crystal & space group & case & method & remark & result & experiment \\
\hline
Au$_3$Pt & Pmm2 & - & BEEF-vdW & - & mean atomic volume 18 Å³/atom & - \\
wurtzite CdSe & P6$_3$mc & +2% uniaxial deformation along [1$\bar{1}$00], cell otherwise fixed & evGW@r2SCAN & - & computed direct band gap 1.569 eV & unstrained CdSe (hexagonal, P63mc): band gap 1.75 eV (293 K) \\
LaTaN2S & P4mm & - & PBEsol & doubtful & total (electronic + ionic) dielectric constant 45 & - \\
AgCu$_3$Ba$_2$O$_4$ & C2/m & uniaxial strain ∥ [010]: +1% & PET-OMAD-S (machine-learned potential) & - & mean atomic volume 17 Å³/atom & - \\
ZnZr$_3$ & Pmmm & - & r2SCAN & - & electronic DOS in a window of about ±0.2 eV centered on the Fermi energy 1.045 states/eV per atom; directionally averaged bare plasma frequency 4.078 eV; ⟨ρλ⟩ (orientational average) 11.64 10⁻¹⁶ Ω m² & - \\
Sr$_2$Ba$_4$Se$_3$Te$_3$ & P$\bar{1}$ & - & r2SCAN & - & total (electronic + ionic) dielectric constant 12 & - \\
In$_2$CdSiN$_4$ & I$\bar{4}$2m & at 10 gigapascals & PBEsol & - & computed band gap 0.7 eV & - \\
MgGa2S3Te & P1 & - & PBEsol & - & B$_0$ 38 GPa & - \\
AlZnB$_4$ & P6/mmm & - & MACE-MPA-0 (machine-learned potential) & without LO-TO splitting & highest phonon wavenumber at q = 0 (without LO–TO splitting) 710 cm^-1 & - \\
BiPbCsCl$_6$ & P312 & - & r2SCAN & - & ΔH$_f$ -1.5 eV per atom & - \\
CdLaHg$_4$ & P4/mmm & - & OFR2 & - & mean atomic volume 24 Å³/atom & - \\
Pd$_2$Pt & P$\bar{3}$m1 & +1% equibiaxial strain in (0001) & HSE06 & - & wavenumber of the lowest-lying optical phonon at the Brillouin zone centre (negative if imaginary) 75.45 cm^-1 & - \\
Cs3Na3As2 & R-3m & - & PBEsol & - & C44 6.04 GPa; Poisson's ratio (Voigt–Reuss–Hill average) 0.334; polycrystalline longitudinal sound velocity 2.331 km/s; v$_t$ (polycrystal) 1.164 km/s; θ$_D$ from elastic constants 114.6 K & - \\
Ge3Si5 & R3m & +1.6% uniaxial strain along [0001], other dimensions held & PBEsol & - & wavenumber of the lowest-lying optical phonon at the Brillouin zone centre (negative if imaginary) 59.35 cm^-1 & - \\
SeO$_2$ & P2$_1$2$_1$2$_1$ & - & PBEsol & doubtful: two programs disagree under PBEsol & computed band gap 3.2 eV & - \\
Pd2Cl5F3 & Cm & -2.4% biaxial strain in the (001) plane & HSE06 & - & computed direct band gap 1.270 eV & - \\
GaZr$_2$C MAX phase & - & - & PET-OMat-S (machine-learned potential) & - & wavenumber of the lowest-lying optical phonon at the Brillouin zone centre (negative if imaginary) 60.88 cm^-1 & - \\
Fe$_2$Sr$_3$O$_5$ & Immm & at 2 gigapascals & r2SCAN & - & net spin moment 0.7 μB/atom & - \\
GaBNP & P3m1 & at 2 gigapascals & PBEsol & - & mean atomic volume 12 Å³/atom & - \\
Li$_2$O & P4$_2$/mnm & - & r2SCAN & - & wavenumber of the lowest-lying optical phonon at the Brillouin zone centre (negative if imaginary) 153.1 cm^-1; average ε$_∞$ 2.812; n$_{avg}$ (long-wavelength limit, mean over directions) 1.677; birefringence Δn (n$_e$ − n$_o$) -0.126 & Li2O (Fm-3m): electronic permittivity 2.68 (infrared reflectivity), refractive index 1.644 (at 589 nm, handbook value) \\
CrW$_4$ & I4/m & - & HSE06 & - & wavenumber of the lowest-lying optical phonon at the Brillouin zone centre (negative if imaginary) 141.1 cm^-1 & - \\
Mn$_3$Si & Fm$\bar{3}$m & - & r2SCAN+rVV10 & doubtful: the run may have ended in a false, metastable or unconverged electronic or spin state & highest spin moment of any atom 1.700 μ_B & ordered moment 0.19 μB (single crystal, for Mn, single-crystal neutron diffraction) \\
AuPtLaZn & R3m & lattice fixed to that of MgLaPtAu & PBEsol & - & computed band gap 0.0 eV & - \\
Sr4CdHgAs4 & Cm & +1% biaxial strain in the (001) plane, other dimensions held & PET-OMat-S (machine-learned potential) & - & wavenumber of the lowest-lying optical phonon at the Brillouin zone centre (negative if imaginary) 42.39 cm^-1 & - \\